First-principles data

Sc2InAl2GaN6 in Pm, no. 6 | G0W0+BSE | index of refraction n at a wavelength of 589 nm accounting for electron-hole attraction 2.698
LaScO3 in P-6m2, no. 187, fixed LaYO3 cell | GGA-PBEsol | calculated min. direct gap 1.837 eV [measured: unstrained LaScO3 (Pnma): band gap 6.0 eV (onset of optical conductivity)]
Cd3In2GaP3Se3 in Cm, no. 8 | HSE | V/N 26.1 A^3/atom
W2AgCuAl8 in P312, no. 149 | EAM (force field) (remark: doubtful: it relaxed to a cell whose proportions differ from the given one's by over 8%) | minimum optical phonon frequency ω_min at the Γ point (imaginary modes negative) 43.18 cm⁻¹
Al4BAs5 in R3m, no. 160 | PET-OMAD-S (machine-learned potential) | V/N 21.1 A^3/atom
BaMg3O4 in Cmmm, no. 65 | DD-r2SCANH | calculated bandgap 4.87 eV
Cs2CaMgSb2 in P-4m2, no. 115, fixed Cs2CaMgBi2 cell | r2SCAN0 | calculated min. direct gap 2.559 eV
InAl5P3N3 in P3m1, no. 156 | GGA-PBEsol | C44 42.19 GPa | Poisson's ratio from the Hill-averaged bulk and shear moduli 0.309 | Vickers hardness predicted by an empirical model 7.353 GPa | longitudinal sound speed in the polycrystalline material 7.247 km/s | polycrystalline shear wave velocity 3.813 km/s | Debye temperature derived from elastic moduli 504.9 K